r²SCAN gives I4K2Se (No. 139) (under +1.12% shear between [001] and [110]) a static dielectric constant of 8.1.
HSE06 predicts that Co2Fe8InSn (No. 139) (remark: doubtful: it relaxed to a cell whose proportions differ from the given one's by over 8%) has a density of states within about 0.4 eV of the Fermi level of 0.347 states/eV per atom, a spin polarisation near the Fermi level of -35.32 % and a largest spin moment on one atom of 3.237 μB.
HSE06 predicts that Br2ClRb3 (No. 164) has a calculated band gap of 5.51 eV.
GGA-PBEsol gives AlPdZr (No. 194) a density of states within about 0.2 eV of the Fermi level of 0.472 states/eV per atom, a Drude plasma energy (mean over directions) of 4.482 eV, a Drude plasma energy (in the basal plane) of 3.907 eV, a Drude plasma energy (along c) of 5.452 eV, a resistivity times mean free path, ρλ (mean over directions) of 13.92 10⁻¹⁶ Ω m² and a resistivity times mean free path, ρλ (in the basal plane) of 17.67 10⁻¹⁶ Ω m².
r²SCAN gives BaGaPd2 (No. 166) a phonon-limited resistivity at 300 K of 25.9 μΩ cm.
r2SCAN+D3(BJ)-ATM gives LiTaNb2O8 (Cm) a mean electronic relative permittivity of 4.417 and a long-wavelength refractive index (mean over directions) of 2.102.
rVV10 predicts that ordered ZrNbSn0.75Ge0.25 (No. 38) has a density of states within about 0.4 eV of the Fermi level of 0.603 states/eV per atom.
AM05 predicts that rhombohedral FeLaO3 has a density of states within about 0.2 eV of the Fermi level of 0.605 states/eV per atom, a spin polarisation near the Fermi level of -48.57 % and a largest spin moment on one atom of 3.181 μB. As measured, FeLaO3 (Pnma) has an ordered moment of 4 μB (for Fe, 290 K, neutron powder diffraction).
r²SCAN gives RuW (No. 2) a density of states within about 0.4 eV of the Fermi level of 0.725 states/eV per atom, a Drude plasma energy (mean over directions) of 5.393 eV and a resistivity times mean free path, ρλ (mean over directions) of 10.01 10⁻¹⁶ Ω m².
HSE12+SOC predicts that Al2BaO9Sr2Zr (No. 164) (biaxially strained by -0.5% in the (0001) plane) has a density of states within about 0.4 eV of the Fermi level of 0.359 states/eV per atom, an energy relative to the unstrained cell of 0.653 meV/atom and a mean in-plane stress, positive in tension of -1.682 GPa.
r2SCAN+rVV10 predicts that rhombohedral graphite (C) (biaxially strained by -3.6% in the (0001) plane, cell otherwise fixed) has an energy relative to the unstrained cell of 100.5 meV/atom and a mean in-plane stress, positive in tension of -55.41 GPa.
DSH predicts that Li2O4Rb2Th (No. 12) (biaxially strained by +2.25% in the (010) plane) has a calculated band gap of 6.61 eV.
r²SCAN gives Ni3Si3Ti2Zr (No. 156) (biaxially strained by +3% in the (0001) plane) a calculated smallest direct gap of 1.170 eV.
MS-PBEl predicts that AlPtY2 (No. 38) has a density of states within about 0.4 eV of the Fermi level of 0.879 states/eV per atom.
HISS predicts that As2Ca (No. 11) has a volume of 23.1 Å³/atom.
MACE-MPA-0 (machine-learned potential) gives ordered TaNi2Al1.5Ga1.5 (No. 139) (remark: without LO-TO splitting) a highest zone-center phonon frequency of 302 cm-1.
DD-RSH-CAM predicts that Li2PbF6 (P-31m) has a calculated band gap of 8.81 eV.
GGA-PBEsol predicts that Br4Cs2Pb (No. 12) (biaxially strained by -2% in the (010) plane) (remark: without LO-TO splitting) has a highest zone-center phonon frequency of 130 cm-1.
r²SCAN gives Ga2SSeTe2Zn (No. 1) a mean electron effective mass of 0.17 m_e.
r²SCAN gives Li6Au2IBr3 (C2) a mean electron effective mass of 0.52 m_e.
LDA predicts that AsKNa2 (No. 225) (remark: without LO-TO splitting) has a highest zone-center phonon frequency of 167 cm-1.
r2SCAN+D3(BJ)-ATM predicts that F6FrOs (No. 166) (biaxially strained by +2% in the (10-10) plane) has a largest spin moment on one atom of 1.675 μB, an energy relative to the unstrained cell of 1.457 meV/atom and a mean in-plane stress, positive in tension of 0.574 GPa.
GGA-PBEsol gives AsLaPd (No. 194) a lowest optical phonon at the zone centre (negative if imaginary) of -30.82 cm⁻¹.
WC gives AgPtZr6 (No. 200) a density of states within about 0.2 eV of the Fermi level of 1.192 states/eV per atom.